Calculated properties

We ran MACE-MPA-0 (machine-learned potential) on Mn5Al3 (space group Im-3m) (remark: without LO-TO splitting) and found that its highest phonon wavenumber at q = 0 (without LO–TO splitting) is 326 cm-1.
We ran HSE06 on KZn2BO3Cl2 (space group R32) (biaxially strained by +0.75% in the (0001) plane) and found that its lowest optical-branch frequency at the BZ center (negative for an imaginary mode) is 47.36 cm-1.
When BaPdGe3 (space group I4mm) (-2% uniaxial deformation along [110]) is calculated with r2SCAN, the a is 4.556 Å, the cell parameter along the c axis is 10.43 Å, the density ρ is 7.085 g/cm^3, the mean nearest-neighbour distance is 2.718 Å, the shortest Ge nearest-neighbour distance is 2.537 Å and the maximum distance from Ge to its first-shell neighbors is 2.718 Å. Measurements on unstrained BaPdGe3 (I4mm) find a = 4.551 Å (single crystal, single-crystal X-ray diffraction).
We ran mBEEF on ZrSi3CGe3 (space group Amm2) (remark: doubtful: the cell isn't fully relaxed) and found that its mean atomic volume is 16.2 A^3/atom.
When BaSrSi (space group F-43m) is calculated with PBEsol, the heat of formation is -0.32 eV/atom.
We ran LDA on CaZn2O3 (space group P31m) and found that its theoretical VBM–CBM gap is 1.44 eV.
When chalcopyrite CdGeAs2 (space group I-42d) ([001]–[110] shear strain: +1.2%) is calculated with PBEsol, the lowest optical-branch frequency at the BZ center (negative for an imaginary mode) is 41.39 cm-1.
When TiNiSi (space group P4/nmm) is calculated with MACE-MPA-0 (machine-learned potential), the mean atomic volume is 13.4 A^3/atom. Experimentally, TiNiSi (Pnma) has a volume of 13.19 Å³/atom (diffraction).
When Cs2PbBr4 (space group C2/m) is calculated with r2SCAN, the a is 14.01 Å, the cell length b is 4.632 Å, the cell parameter along the c axis is 9.603 Å, the density ρ is 4.653 g/cm^3, the mean nearest-neighbour distance is 3.222 Å and the conventional-cell β is 114.7 degrees.
We ran HSE06+BSE on AlN and found that its RI at 589 nm (incl. excitons) is 2.226. In the lab, it shows a refractive index of 2.1.
When ordered Sr0.5Ca1.5SnO4 (space group Pm) is calculated with rigid-ion Morse (force field) (remark: without LO-TO splitting), the highest phonon wavenumber at q = 0 (without LO–TO splitting) is 714 cm-1.
When Hf2PtS2Se4 (space group P3m1) is calculated with rVV10, the heat of formation is -1.05 eV/atom.
We ran HSE06 on ordered Zn0.25Cd0.75S0.25Se0.5Te0.25 (space group Cm) (+3% uniaxial deformation along [010]) and found that its theoretical E_g (direct) is 1.485 eV, its energy difference ΔE with respect to the unstrained lattice is 3.810 meV atom⁻¹ and its σ (uniaxial, tension positive) is 1.449 GPa.
When ZnTe (uniaxial strain ∥ [001]: +2.4%, transverse dimensions constant) is calculated with revTPSS, the theoretical E_g (direct) is 1.390 eV. In the lab, unstrained ZnTe (cubic, F-43m) shows a band gap of 2.26 eV (300 K).
When Fe2O3 (space group R-3c) is calculated with PBEsol, the mean atomic volume is 8.4 A^3/atom. When Fe2O3 (R-3c) is measured, the volume is 10.06 Å³/atom (diffraction).
We ran r2SCAN on ZrRuAu2 (space group P4/mmm) and found that its density of states within about 0.2 eV of the Fermi energy is 0.168 states/eV per atom, its average band velocity magnitude at E_F is 4.148 10⁵ m/s, its isotropically averaged Drude plasma energy is 2.557 eV, its basal-plane Drude plasma energy ħω_p is 2.515 eV, its Drude plasma energy ħω_p along the c axis is 2.639 eV and its directionally averaged resistivity–mean free path product is 45.29 10⁻¹⁶ Ω m².
We ran HSE06 on Ru2HfGe2 (space group I4/mmm) and found that its lowest optical-branch frequency at the BZ center (negative for an imaginary mode) is 77.28 cm-1.
When Ca2LaS3 (space group P-3m1) is calculated with PET-OMat-S (machine-learned potential) (remark: without LO-TO splitting), the highest phonon wavenumber at q = 0 (without LO–TO splitting) is 290 cm-1.
We ran LAK on ordered Ta1.5Nb1.5Pt (space group R32) (remark: doubtful: the average over energy may be far from the value at the Fermi level itself, and can even change the other way) and found that its density of states within about 0.2 eV of the Fermi energy is 1.012 states/eV per atom.
When BiTaO4 (space group P-1) is calculated with SevenNet-0 (machine-learned potential), the mean atomic volume is 14.0 A^3/atom. When BiTaO4 (Pnna) is measured, the volume is 13.72 Å³/atom (diffraction).
When In4P3Sb (space group Amm2) (+1.5% biaxial strain in the (100) plane) is calculated with PBEsol (remark: without LO-TO splitting), the highest phonon wavenumber at q = 0 (without LO–TO splitting) is 296 cm-1.
When TaAu (space group Cmcm) is calculated with PBEsol, the lowest optical-branch frequency at the BZ center (negative for an imaginary mode) is 59.34 cm-1.
We ran PBEsol on Zn5Ag (space group P4/mmm) (constrained to the Au5Ag lattice) and found that its ρλ figure of merit for c-axis transport is 8.079 10⁻¹⁶ Ω m².
When double perovskite Sr2AlTaO6 (space group Fm-3m) (pressurized to 8 GPa) is calculated with HSE06, the a is 7.684 Å, the density ρ is 7.015 g/cm^3, the mean nearest-neighbour distance is 2.057 Å, the shortest Al nearest-neighbour distance is 1.883 Å, the maximum distance from Al to its first-shell neighbors is 1.883 Å and the dilatation ΔV/V is -3.829 %. In experiments on Sr2AlTaO6 (double perovskite, Fm-3m) at ambient pressure, a = 7.791 Å.